Relaxed structures from a DFT study of P on O's site in MgAl2O4 (Fd-3m)

They can include metastable forms and reference structures, such as a clean host or a free molecule. Learned potentials proposed many of the starting structures, and made any amorphous part.

A periodic cell (Al24Mg12O47P, charge +1, net moment 2 μB), relaxed in HSE06 with forces of up to 0.16 eV/Å left:
84
Lattice="-8.0847 -4.0424 4.0424 -4.0424 4.0424 8.0847 -4.0424 8.0847 -4.0424" pbc="T T T"
Al -4.049 6.055 -1.986
Al -6.081 8.074 -1.979
O -5.963 6.156 -1.881
O -9.957 3.88 -0.166
O -4.132 6.175 -0.087
O -5.937 7.973 -0.079
Al -2.044 2.053 -0.014
Al -8.069 4.055 0.019
Al -6.026 6.066 0.01
O -3.917 1.896 0.121
O -6.151 4.167 0.138
O -7.934 5.975 0.147
Mg -11.687 4.483 0.438
Mg -7.048 1.017 1.021
Mg -7.052 9.11 1.003
P -10.327 5.831 1.798
O -3.921 0.096 1.92
O -10.223 1.918 1.901
O -2.127 1.907 1.92
O -7.931 4.182 1.937
O -6.102 5.971 1.938
Al -10.106 0.017 2.018
Al -4.019 2.016 2.039
Al -6.021 4.041 2.028
O -8.201 -0.091 2.11
O -5.928 2.139 2.128
O -4.129 3.924 2.145
Al -7.918 6.108 2.059
O -8.196 8.007 2.143
O -12.291 3.88 2.168
Mg -9.114 3.064 3.011
Mg -5.056 -1.027 3.059
Mg -5.005 7.103 3.064
O -8.259 -1.88 3.866
O -10.015 -0.091 3.923
O -5.935 3.942 3.94
O -8.189 6.208 3.936
O -9.982 8.007 3.929
Al -8.095 0.008 4.029
Al -6.084 2.042 4.002
O -4.159 2.137 3.954
Al -8.075 8.128 4.05
O -6.177 0.136 4.148
O -7.994 1.925 4.131
Al -4.025 4.037 4.052
Al -12.105 4.055 4.056
O -6.187 8.219 4.138
O -7.978 10.089 4.146
O -10.187 4.182 4.194
O -11.977 5.975 4.191
Al -10.066 6.108 4.206
Mg -7.075 5.053 5.05
Mg -11.104 1.017 5.076
Mg -11.121 9.11 5.072
O -7.977 0.136 5.947
O -6.218 1.933 5.906
O -7.987 8.218 5.938
Al -8.122 2.042 6.041
O -11.986 4.167 5.973
O -3.919 4.158 6.035
O -10.187 5.971 6.022
Al -14.103 8.074 6.043
Al -6.052 0.13 6.072
Al -10.096 4.041 6.104
Al -12.115 6.066 6.099
O -5.982 6.202 6.142
O -9.997 2.139 6.196
O -8.185 3.942 6.19
O -14.006 6.156 6.161
O -12.203 7.973 6.187
Mg -5.137 2.98 6.988
Mg -9.066 -1.027 7.069
Mg -9.06 7.103 7.119
O -8.171 2.137 7.966
O -9.979 3.924 7.996
O -12.212 6.175 7.993
Al -10.085 2.016 8.106
Al -8.072 4.037 8.099
Al -14.11 6.055 8.076
O -10.205 0.096 8.204
O -12.004 1.895 8.208
O -6.09 4.158 8.205
O -10.204 1.907 9.998
Al -12.138 2.053 10.08

A periodic cell (Al24Mg12O47P, net moment 1 μB), relaxed in HSE06 with forces of up to 0.25 eV/Å left:
84
Lattice="-8.0847 -4.0424 4.0424 -4.0424 4.0424 8.0847 -4.0424 8.0847 -4.0424" pbc="T T T"
Al -4.053 6.054 -1.991
Al -6.081 8.066 -1.98
O -5.967 6.154 -1.887
O -9.956 3.873 -0.176
O -4.138 6.171 -0.087
O -5.946 7.968 -0.08
Al -2.046 2.051 -0.02
Al -8.059 4.047 0.017
Al -6.034 6.063 0.011
O -3.915 1.894 0.122
O -6.13 4.167 0.115
O -7.933 5.955 0.14
Mg -11.604 4.574 0.521
Mg -7.052 1.03 1.034
Mg -7.061 9.096 1.011
O -3.921 0.093 1.931
O -10.227 1.929 1.897
O -2.123 1.901 1.917
O -7.865 4.129 1.92
P -10.263 5.916 1.861
O -6.096 5.96 1.932
Al -10.115 0.023 2.01
Al -4.015 2.015 2.041
Al -6.002 4.038 2.013
O -8.216 -0.088 2.096
O -5.907 2.148 2.114
O -4.111 3.929 2.141
Al -7.933 6.062 2.085
O -8.186 7.995 2.148
O -12.301 3.873 2.168
Mg -9.143 3.131 2.981
Mg -5.075 -1.029 3.087
Mg -5.023 7.092 3.071
O -8.278 -1.876 3.847
O -10.028 -0.089 3.908
O -4.145 2.137 3.948
O -5.919 3.942 3.938
O -9.976 7.995 3.939
Al -8.108 0.034 4.016
Al -6.092 2.054 3.997
O -8.147 6.205 3.977
Al -8.084 8.118 4.04
O -6.209 0.198 4.077
O -8.013 1.974 4.112
Al -12.107 4.047 4.066
Al -4.016 4.032 4.05
O -6.184 8.223 4.141
O -7.976 10.074 4.148
O -11.984 5.955 4.191
Al -10.039 6.063 4.191
O -10.205 4.13 4.26
Mg -11.09 1.029 5.073
Mg -7.064 5.03 5.06
Mg -11.114 9.096 5.064
O -8.048 0.199 5.916
O -6.218 1.936 5.906
O -7.983 8.223 5.941
Al -6.095 0.091 6.031
Al -8.128 2.054 6.033
O -12.009 4.167 5.994
O -3.921 4.152 6.012
O -10.192 5.96 6.028
Al -14.105 8.066 6.043
Al -10.112 4.039 6.123
Al -12.114 6.063 6.091
O -5.987 6.199 6.138
O -10.01 2.148 6.218
O -8.187 3.942 6.205
O -14.012 6.154 6.157
O -12.204 7.968 6.179
Mg -9.037 -1.029 7.049
Mg -5.122 2.978 7.003
Mg -9.054 7.092 7.101
O -8.176 2.137 7.98
O -9.983 3.929 8.014
O -12.212 6.171 7.986
Al -10.084 2.016 8.109
Al -8.074 4.032 8.109
Al -14.116 6.054 8.071
O -10.194 0.093 8.204
O -12.003 1.894 8.21
O -6.113 4.153 8.203
O -10.208 1.901 10.001
Al -12.144 2.051 10.079

A periodic cell (Al24Mg12O47P, charge -1), relaxed in HSE06 with forces of up to 0.32 eV/Å left:
84
Lattice="-8.0847 -4.0424 4.0424 -4.0424 4.0424 8.0847 -4.0424 8.0847 -4.0424" pbc="T T T"
Al -4.048 6.052 -1.998
Al -6.08 8.054 -1.981
O -5.947 6.147 -1.904
O -9.958 3.861 -0.182
O -4.135 6.163 -0.088
O -5.944 7.957 -0.085
Al -2.044 2.041 -0.02
Al -8.053 4.047 0.01
Al -6.018 6.046 -0.006
O -3.915 1.891 0.124
O -6.101 4.144 0.104
O -7.855 5.932 0.058
Mg -11.523 4.648 0.602
Mg -7.053 1.031 1.044
Mg -7.044 9.105 0.997
O -3.928 0.085 1.943
O -10.221 1.93 1.904
O -2.12 1.896 1.915
O -7.845 4.102 1.891
P -10.215 5.961 1.909
O -6.116 5.954 1.919
Al -10.114 0.021 2.011
Al -4.013 2.011 2.044
Al -6.002 4.04 1.998
Al -7.992 6.071 2.019
O -8.217 -0.094 2.099
O -5.898 2.15 2.112
O -4.105 3.932 2.14
O -12.305 3.862 2.166
O -8.157 8.047 2.154
Mg -9.159 3.178 2.965
Mg -5.096 -1.056 3.149
Mg -5.049 7.072 3.073
O -8.282 -1.882 3.842
O -10.026 -0.094 3.907
O -4.141 2.142 3.944
O -5.917 3.95 3.93
Al -8.105 0.044 4.02
Al -6.097 2.067 3.996
Al -4.009 4.029 4.045
O -8.151 6.218 3.973
O -9.971 8.048 3.966
Al -8.088 8.109 4.037
O -6.222 0.231 4.06
O -8.022 2.003 4.103
Al -12.115 4.047 4.072
Al -10.107 6.07 4.132
O -6.175 8.218 4.155
O -7.964 10.067 4.16
O -10.233 4.103 4.278
O -12.066 5.933 4.267
Mg -7.081 5.037 5.044
Mg -11.081 1.031 5.072
Mg -11.127 9.105 5.08
O -8.064 0.23 5.904
O -6.218 1.953 5.907
O -7.97 8.218 5.949
Al -6.082 0.09 6.045
Al -8.129 2.067 6.027
O -12.021 4.144 6.023
O -3.922 4.146 5.994
O -10.206 5.955 6.008
Al -14.106 8.054 6.044
Al -10.127 4.042 6.122
Al -12.13 6.046 6.105
O -5.988 6.19 6.136
O -10.013 2.151 6.227
O -8.195 3.95 6.207
O -14.028 6.147 6.177
O -12.21 7.957 6.18
Mg -8.978 -1.056 7.03
Mg -5.102 2.978 7.023
Mg -9.051 7.072 7.075
O -8.182 2.143 7.983
O -9.984 3.932 8.019
O -12.212 6.162 7.989
Al -10.082 2.011 8.111
Al -8.079 4.03 8.116
Al -14.122 6.052 8.076
O -10.182 0.085 8.197
O -12.001 1.891 8.209
O -6.131 4.146 8.203
O -10.21 1.896 10.005
Al -12.145 2.041 10.081

A periodic cell (Al24Mg12O47P, charge +2, net moment 3 μB), relaxed in HSE06 with forces of up to 0.12 eV/Å left:
84
Lattice="-8.0847 -4.0424 4.0424 -4.0424 4.0424 8.0847 -4.0424 8.0847 -4.0424" pbc="T T T"
Al -4.029 6.059 -1.99
Al -6.061 8.098 -1.972
O -5.927 6.185 -1.895
O -9.973 3.946 -0.087
O -4.113 6.19 -0.103
O -5.916 7.985 -0.083
Al -2.032 2.063 0.003
Al -8.049 4.062 0.027
Al -6.004 6.073 0.002
O -3.896 1.886 0.126
O -6.137 4.177 0.136
O -7.917 5.981 0.146
Mg -11.857 4.335 0.267
Mg -7.05 1.02 1.026
Mg -7.048 9.108 1.017
P -10.39 5.734 1.735
O -3.895 0.099 1.917
O -10.226 1.908 1.899
O -2.118 1.913 1.927
O -7.918 4.191 1.937
O -6.072 5.975 1.934
Al -4.011 2.018 2.046
Al -5.998 4.041 2.028
Al -7.871 6.088 2.034
O -8.206 -0.096 2.11
O -5.921 2.142 2.122
O -4.115 3.924 2.149
O -8.249 7.958 2.108
O -12.212 3.946 2.151
Mg -9.115 3.067 3.01
Mg -5.039 -1.016 3.051
Mg -4.988 7.099 3.081
O -8.204 -1.884 3.921
O -10.014 -0.096 3.918
O -5.93 3.947 3.944
O -8.238 6.182 3.887
O -10.016 7.958 3.875
Al -8.103 0.021 4.022
Al -6.089 2.046 3.984
O -4.158 2.137 3.968
Al -8.095 8.114 4.029
O -6.185 0.13 4.137
O -8.003 1.925 4.121
Al -4.021 4.037 4.053
Al -12.098 4.061 4.075
O -6.211 8.212 4.121
O -7.996 10.11 4.128
O -10.188 4.191 4.206
O -11.978 5.981 4.207
Al -10.091 6.088 4.254
Mg -7.08 5.063 5.044
Mg -11.099 1.02 5.075
Mg -11.107 9.108 5.076
O -7.987 0.13 5.939
O -6.25 1.927 5.874
O -8.003 8.212 5.913
Al -6.095 0.145 6.03
Al -8.141 2.046 6.035
O -11.988 4.177 5.987
Al -10.097 4.041 6.127
O -3.915 4.164 6.094
O -10.191 5.975 6.053
Al -12.123 6.073 6.121
Al -14.097 8.097 6.064
Al -6.07 8.091 6.055
O -10.003 2.142 6.204
O -8.181 3.947 6.195
O -14.02 6.184 6.198
O -5.965 6.193 6.159
O -12.207 7.985 6.209
Mg -5.19 2.952 6.935
Mg -9.074 -1.015 7.086
Mg -9.044 7.099 7.136
O -8.156 2.137 7.966
O -9.976 3.924 8.009
O -12.227 6.19 8.011
Al -10.079 2.018 8.114
Al -8.071 4.037 8.104
Al -14.114 6.059 8.095
O -10.207 0.099 8.23
O -11.999 1.886 8.228
O -6.031 4.164 8.209
O -10.197 1.913 10.006
Al -12.122 2.063 10.093

A periodic cell (Al24Mg12O47P, charge +3), relaxed in DD-RSH-CAM with forces of up to 0.19 eV/Å left:
84
Lattice="-8.0847 -4.0424 4.0424 -4.0424 4.0424 8.0847 -4.0424 8.0847 -4.0424" pbc="T T T"
Al -4.083 6.046 -1.989
O -5.999 6.134 -1.854
O -9.971 3.872 -0.254
Al -8.115 4.068 -0.079
O -4.152 6.187 -0.09
O -5.98 7.963 -0.058
Al -2.032 2.06 0.008
Al -6.069 6.07 0.007
O -3.922 1.915 0.142
O -6.244 4.151 0.232
O -7.97 5.978 0.193
Mg -11.597 4.546 0.53
Mg -7.059 1.037 1.05
Mg -7.089 9.137 0.992
O -3.935 0.115 1.93
O -10.251 1.894 1.877
O -2.133 1.899 1.931
O -8.434 4.335 1.941
Al -10.104 -0.002 2.024
Al -4.001 2.018 2.046
Al -5.852 4.065 2.046
O -6.128 5.933 1.962
O -8.191 -0.082 2.146
Al -2.081 -0.014 2.053
O -5.959 2.197 2.149
Al -7.883 6.244 2.088
O -8.24 8.018 2.138
O -12.382 3.873 2.157
O -4.072 3.937 2.15
P -9.959 5.038 2.168
Mg -9.084 2.787 3.045
Mg -4.976 7.115 3.046
Mg -5.065 -1.02 3.06
O -10.186 4.337 3.695
O -8.219 -1.891 3.91
O -9.983 -0.083 3.937
O -4.171 2.168 3.941
O -5.952 3.969 3.903
O -9.99 8.017 3.888
Al -6.059 2.055 4.025
Al -12.208 4.069 4.013
O -8.162 6.272 3.967
Al -8.065 -0.028 4.064
Al -4.01 4.06 4.07
Al -8.058 8.164 4.07
O -6.18 8.219 4.126
O -6.156 0.115 4.2
O -7.944 1.89 4.185
O -11.936 5.979 4.158
Al -10.04 6.243 4.246
O -7.978 10.077 4.151
Mg -11.136 9.137 5.04
Mg -11.079 1.037 5.07
Mg -7.058 5.086 5.07
O -6.205 1.981 5.924
O -11.895 4.15 5.883
O -8.003 8.22 5.949
O -7.928 0.115 5.973
O -3.918 4.171 5.991
O -10.167 5.932 6
Al -6.068 0.192 6.061
Al -8.103 2.055 6.07
O -13.983 6.135 6.129
Al -12.122 6.069 6.06
O -12.186 7.962 6.149
O -9.979 2.197 6.17
O -8.226 3.969 6.176
O -5.951 6.21 6.177
Al -10.082 4.065 6.278
Mg -5.116 3.029 7.012
Mg -9.069 -1.02 7.063
Mg -9.082 7.115 7.152
O -8.188 2.168 7.957
Al -14.118 6.044 8.044
O -12.219 6.187 7.976
Al -10.082 2.018 8.128
O -9.978 3.937 8.058
Al -8.057 4.06 8.119
O -10.199 0.115 8.194
O -11.987 1.915 8.207
O -6.137 4.17 8.21
Al -10.075 -0.014 10.048
O -10.198 1.899 9.995
Al -12.12 2.06 10.096

A periodic cell (Al24Mg12O47P, charge +2, net moment 1 μB), relaxed in DD-RSH-CAM with forces of up to 0.15 eV/Å left:
84
Lattice="-8.0847 -4.0424 4.0424 -4.0424 4.0424 8.0847 -4.0424 8.0847 -4.0424" pbc="T T T"
Al -4.058 6.056 -2.002
O -5.973 6.155 -1.865
O -9.931 3.85 -0.192
O -4.108 6.226 -0.114
O -5.955 7.98 -0.081
Al -2.048 2.057 0.005
Al -8.044 4.05 0.002
Al -6.03 6.067 0.006
O -3.926 1.89 0.14
O -6.13 4.174 0.138
O -7.938 5.96 0.166
Mg -11.637 4.499 0.422
Mg -7.086 9.099 1.016
Mg -7.06 1.028 1.077
O -3.929 0.1 1.937
O -10.22 1.908 1.882
O -2.147 1.9 1.926
O -7.887 4.165 1.92
O -6.09 5.981 1.931
Al -10.104 0.013 2.028
Al -6.004 4.044 2.037
O -8.205 -0.094 2.149
Al -2.072 -0.014 2.05
Al -4.026 2.024 2.057
O -12.365 3.88 2.115
P -10.284 5.483 2.09
Al -7.895 6.104 2.059
O -8.246 7.969 2.14
O -5.93 2.143 2.166
O -4.132 3.93 2.161
Mg -9.026 2.982 2.931
Mg -4.972 7.107 3.04
Mg -5.062 -1.029 3.083
O -10.23 4.502 3.512
O -8.255 -1.885 3.897
O -10.014 -0.092 3.94
O -9.978 8.06 3.943
Al -6.074 2.042 4.034
O -4.167 2.147 3.969
O -5.936 3.946 3.955
Al -12.19 4.093 3.986
O -8.188 6.245 3.957
Al -8.044 8.145 4.042
Al -8.101 -0.008 4.061
Al -4.037 4.044 4.067
O -6.168 8.215 4.127
O -7.96 10.08 4.142
O -6.191 0.096 4.212
O -7.991 1.92 4.157
O -11.989 6.009 4.217
Al -10.055 6.276 4.266
Mg -11.115 1.033 5.078
Mg -7.073 5.073 5.066
Mg -11.145 9.145 5.084
O -6.231 1.942 5.925
O -11.878 4.142 5.873
O -7.977 8.227 5.931
O -7.977 0.136 5.973
O -10.155 5.916 6.004
Al -14.1 8.061 6.048
Al -6.086 0.137 6.09
Al -8.131 2.042 6.057
O -3.912 4.167 6.057
Al -12.127 6.071 6.082
O -10.005 2.186 6.198
O -8.245 3.954 6.178
O -13.992 6.126 6.157
O -5.973 6.209 6.171
O -12.188 7.957 6.183
Al -10.094 4.056 6.314
Mg -5.139 2.987 7.004
Mg -9.092 -1.019 7.073
Mg -9.04 7.107 7.126
O -8.197 2.157 7.969
O -12.189 6.147 7.967
Al -10.091 1.998 8.149
O -9.984 3.922 8.083
Al -8.06 4.043 8.135
Al -14.095 6.041 8.064
O -10.218 0.104 8.222
O -11.995 1.904 8.231
O -6.141 4.158 8.199
O -10.2 1.89 10.018
Al -12.138 2.056 10.106

A periodic cell (Al24Mg12O47P, charge +1, net moment 2 μB), relaxed in DD-RSH-CAM with forces of up to 0.10 eV/Å left:
84
Lattice="-8.0847 -4.0424 4.0424 -4.0424 4.0424 8.0847 -4.0424 8.0847 -4.0424" pbc="T T T"
Al -4.052 6.052 -1.988
Al -6.08 8.071 -1.981
O -5.964 6.155 -1.88
O -9.963 3.867 -0.177
O -4.136 6.175 -0.094
O -5.936 7.968 -0.085
Al -2.045 2.055 -0.016
Al -8.071 4.051 0.017
Al -6.025 6.064 0.004
O -3.912 1.893 0.123
O -6.155 4.168 0.141
O -7.928 5.969 0.151
Mg -11.682 4.49 0.443
Mg -7.05 1.018 1.021
Mg -7.052 9.107 1.002
P -10.318 5.848 1.807
O -3.914 0.102 1.914
O -10.227 1.915 1.898
O -2.13 1.903 1.918
O -7.924 4.184 1.932
O -6.1 5.967 1.933
Al -10.106 0.02 2.018
Al -4.018 2.018 2.038
Al -6.019 4.037 2.025
O -8.204 -0.094 2.116
O -5.925 2.141 2.133
O -4.132 3.921 2.146
Al -7.896 6.104 2.056
O -8.2 7.998 2.148
O -12.301 3.867 2.161
Mg -9.111 3.062 3.014
Mg -5.054 -1.024 3.058
Mg -5.003 7.102 3.063
O -8.27 -1.883 3.855
O -10.009 -0.094 3.92
O -4.158 2.142 3.949
O -5.933 3.938 3.934
O -8.196 6.209 3.929
O -9.977 7.998 3.925
Al -8.093 0.009 4.031
Al -6.08 2.043 4.003
Al -4.027 4.039 4.047
O -7.986 1.923 4.138
Al -12.108 4.051 4.054
Al -8.073 8.125 4.052
O -6.191 8.22 4.141
O -7.976 10.083 4.148
O -6.177 0.144 4.155
O -10.192 4.184 4.201
O -11.974 5.969 4.197
Al -10.068 6.104 4.228
Mg -11.103 1.018 5.074
Mg -7.074 5.053 5.051
Mg -11.123 9.107 5.072
O -7.97 0.144 5.947
O -6.215 1.945 5.91
O -7.984 8.22 5.934
Al -8.122 2.043 6.045
O -11.984 4.168 5.97
O -3.918 4.163 6.029
O -10.191 5.967 6.025
Al -14.106 8.071 6.044
Al -6.051 0.157 6.073
Al -10.099 4.037 6.106
Al -12.121 6.064 6.099
O -5.982 6.208 6.143
O -9.992 2.141 6.2
O -8.191 3.938 6.192
O -14.004 6.155 6.161
O -12.21 7.968 6.188
Mg -5.133 2.988 6.992
Mg -9.067 -1.024 7.071
Mg -9.061 7.102 7.121
O -8.176 2.142 7.967
O -9.979 3.921 7.993
O -12.218 6.175 7.989
Al -10.086 2.018 8.107
Al -8.077 4.039 8.098
Al -14.112 6.052 8.073
O -10.211 0.102 8.211
O -12.001 1.893 8.213
O -6.095 4.164 8.207
O -10.206 1.904 9.994
Al -12.14 2.055 10.08

A periodic cell (Al24Mg12O47P, net moment 1 μB), relaxed in DD-RSH-CAM with forces of up to 0.12 eV/Å left:
84
Lattice="-8.0847 -4.0424 4.0424 -4.0424 4.0424 8.0847 -4.0424 8.0847 -4.0424" pbc="T T T"
Al -4.055 6.053 -1.995
Al -6.082 8.065 -1.984
O -5.966 6.154 -1.884
O -9.963 3.861 -0.188
O -4.142 6.173 -0.093
O -5.943 7.962 -0.087
Al -2.046 2.05 -0.022
Al -8.064 4.045 0.017
Al -6.032 6.059 0.005
O -3.91 1.893 0.122
O -6.135 4.167 0.118
O -7.923 5.95 0.142
Mg -11.586 4.591 0.538
Mg -7.053 1.029 1.032
Mg -7.056 9.098 1.006
O -3.916 0.099 1.924
O -10.23 1.926 1.894
O -2.125 1.9 1.913
O -7.859 4.133 1.917
P -10.26 5.929 1.864
O -6.107 5.956 1.93
Al -10.113 0.025 2.012
Al -4.012 2.016 2.038
Al -6.003 4.033 2.01
O -8.218 -0.091 2.103
O -5.902 2.149 2.118
O -4.117 3.926 2.143
Al -7.927 6.061 2.083
O -12.313 3.861 2.161
O -8.178 7.995 2.155
Mg -9.138 3.127 2.986
Mg -5.073 -1.026 3.087
Mg -5.023 7.092 3.067
O -8.289 -1.881 3.836
O -10.021 -0.091 3.907
O -4.145 2.143 3.942
O -5.917 3.938 3.932
O -9.97 7.995 3.947
Al -8.104 0.032 4.021
Al -6.089 2.055 3.997
Al -4.018 4.034 4.047
O -8.148 6.204 3.976
Al -8.082 8.115 4.043
O -6.207 0.21 4.085
O -8.005 1.97 4.12
Al -12.108 4.045 4.06
O -6.186 8.225 4.146
O -7.975 10.067 4.149
O -11.982 5.95 4.201
Al -10.042 6.061 4.197
O -10.207 4.133 4.266
Mg -11.092 1.029 5.071
Mg -7.06 5.03 5.064
Mg -11.118 9.098 5.068
O -8.04 0.21 5.918
O -6.214 1.933 5.911
O -7.979 8.226 5.938
Al -6.09 0.102 6.035
Al -8.128 2.056 6.035
O -12.007 4.167 5.99
O -3.922 4.156 6.006
O -10.195 5.956 6.018
Al -14.109 8.065 6.043
Al -10.115 4.033 6.121
Al -12.119 6.059 6.092
O -5.987 6.206 6.138
O -10.007 2.149 6.222
O -8.193 3.938 6.207
O -14.009 6.154 6.159
O -12.211 7.961 6.181
Mg -5.117 2.984 7.007
Mg -9.037 -1.026 7.051
Mg -9.057 7.092 7.101
O -8.183 2.143 7.979
O -9.982 3.926 8.007
O -12.218 6.173 7.983
Al -10.086 2.016 8.112
Al -8.077 4.034 8.107
Al -14.119 6.053 8.07
O -10.201 0.099 8.208
O -12.003 1.893 8.214
O -6.118 4.156 8.203
O -10.211 1.901 9.999
Al -12.147 2.05 10.079

A periodic cell (Al24Mg12O47P, charge -1), relaxed in DD-RSH-CAM with forces of up to 0.15 eV/Å left:
84
Lattice="-8.0847 -4.0424 4.0424 -4.0424 4.0424 8.0847 -4.0424 8.0847 -4.0424" pbc="T T T"
Al -4.051 6.053 -2.004
Al -6.081 8.055 -1.988
O -5.947 6.15 -1.9
O -9.967 3.852 -0.193
O -4.142 6.165 -0.096
O -5.943 7.953 -0.094
Al -2.043 2.039 -0.023
Al -8.058 4.045 0.008
Al -6.02 6.042 -0.011
O -3.91 1.892 0.121
O -6.105 4.144 0.106
O -7.849 5.927 0.062
Mg -11.505 4.666 0.62
Mg -7.056 1.031 1.039
Mg -7.04 9.108 0.996
O -3.921 0.094 1.933
O -10.224 1.929 1.9
O -2.122 1.897 1.91
O -7.841 4.102 1.885
O -6.123 5.948 1.916
P -10.208 5.971 1.916
Al -10.112 0.025 2.013
Al -4.01 2.012 2.039
Al -6.005 4.034 1.995
Al -7.981 6.068 2.02
O -8.219 -0.096 2.106
O -5.894 2.15 2.115
O -4.112 3.929 2.141
O -12.318 3.852 2.157
O -8.146 8.051 2.163
Mg -9.152 3.169 2.973
Mg -5.092 -1.054 3.146
Mg -5.05 7.074 3.069
O -8.292 -1.89 3.833
O -10.018 -0.096 3.906
O -4.14 2.148 3.935
O -5.916 3.943 3.924
Al -8.1 0.041 4.024
Al -6.094 2.066 3.996
Al -4.012 4.032 4.042
O -8.144 6.22 3.98
O -9.962 8.051 3.977
Al -8.084 8.105 4.041
O -6.22 0.239 4.068
O -8.012 1.997 4.113
Al -12.117 4.045 4.067
Al -10.105 6.067 4.143
O -6.175 8.223 4.16
O -7.964 10.059 4.16
O -10.239 4.102 4.284
O -12.062 5.927 4.275
Mg -11.086 1.031 5.069
Mg -7.074 5.037 5.05
Mg -11.128 9.108 5.084
O -8.056 0.239 5.905
O -6.212 1.948 5.912
O -7.964 8.223 5.949
Al -8.129 2.066 6.03
O -12.019 4.144 6.019
O -3.924 4.148 5.985
O -10.209 5.948 6.001
Al -14.113 8.055 6.043
Al -6.075 0.102 6.051
Al -10.13 4.034 6.12
Al -12.135 6.043 6.105
O -5.987 6.198 6.138
O -10.01 2.15 6.23
O -8.2 3.943 6.208
O -14.025 6.15 6.177
O -12.218 7.953 6.182
Mg -8.979 -1.053 7.033
Mg -5.098 2.984 7.027
Mg -9.056 7.073 7.074
O -8.19 2.148 7.985
O -9.983 3.929 8.012
O -12.22 6.165 7.983
Al -10.086 2.012 8.114
Al -8.083 4.032 8.112
Al -14.128 6.053 8.073
O -10.191 0.094 8.203
O -12.003 1.892 8.214
O -6.139 4.149 8.2
O -10.215 1.897 10.003
Al -12.148 2.039 10.082

A periodic cell (Al24Mg12O47P, charge +2, net moment 3 μB), relaxed in DD-RSH-CAM:
84
Lattice="-8.0847 -4.0424 4.0424 -4.0424 4.0424 8.0847 -4.0424 8.0847 -4.0424" pbc="T T T"
Al -4.034 6.055 -1.99
Al -6.064 8.096 -1.976
O -5.928 6.185 -1.893
O -9.98 3.929 -0.104
O -4.117 6.192 -0.108
O -5.911 7.981 -0.09
Al -2.036 2.064 0.001
Al -8.052 4.06 0.027
Al -6.001 6.071 -0.004
O -3.895 1.885 0.126
O -6.14 4.178 0.139
O -7.91 5.978 0.154
Mg -11.857 4.34 0.267
Mg -7.051 1.021 1.027
Mg -7.047 9.108 1.011
P -10.389 5.734 1.736
O -3.893 0.102 1.911
O -10.231 1.905 1.893
O -2.121 1.911 1.926
O -7.913 4.195 1.934
O -6.072 5.972 1.929
Al -4.007 2.018 2.043
Al -5.996 4.038 2.024
Al -7.852 6.085 2.033
O -8.207 -0.099 2.118
O -5.916 2.144 2.129
O -12.228 3.929 2.145
O -4.119 3.92 2.148
O -8.251 7.951 2.113
Mg -9.112 3.064 3.013
Mg -5.037 -1.013 3.053
Mg -4.988 7.1 3.078
O -8.221 -1.885 3.903
O -10.007 -0.099 3.917
O -5.927 3.943 3.936
O -8.243 6.182 3.882
O -10.011 7.951 3.873
Al -8.099 0.019 4.026
Al -6.086 2.048 3.986
O -4.159 2.145 3.962
Al -4.022 4.04 4.047
Al -8.093 8.111 4.032
O -6.183 0.138 4.15
O -7.996 1.924 4.128
Al -12.098 4.06 4.072
O -6.216 8.213 4.125
O -7.992 10.109 4.133
O -10.191 4.195 4.212
O -11.971 5.978 4.215
Al -10.091 6.085 4.273
Mg -7.077 5.058 5.048
Mg -11.098 1.021 5.073
Mg -11.113 9.108 5.078
O -7.975 0.138 5.941
O -6.244 1.936 5.88
O -7.999 8.213 5.909
Al -6.091 0.169 6.033
Al -8.138 2.048 6.038
O -11.985 4.178 5.984
Al -10.101 4.038 6.128
O -3.914 4.17 6.096
O -10.195 5.972 6.053
Al -12.129 6.071 6.123
Al -14.1 8.096 6.06
Al -6.068 8.093 6.057
O -9.996 2.144 6.209
O -8.188 3.943 6.198
O -14.017 6.185 6.197
O -5.965 6.2 6.16
O -12.215 7.981 6.213
Mg -5.185 2.959 6.94
Mg -9.071 -1.013 7.087
Mg -9.046 7.1 7.137
O -8.163 2.144 7.966
O -9.976 3.919 8.005
O -12.232 6.192 8.008
Al -10.082 2.018 8.118
Al -8.078 4.04 8.103
Al -14.114 6.055 8.09
O -10.214 0.102 8.232
O -11.998 1.885 8.23
O -6.029 4.17 8.211
O -10.198 1.911 10.004
Al -12.123 2.064 10.089
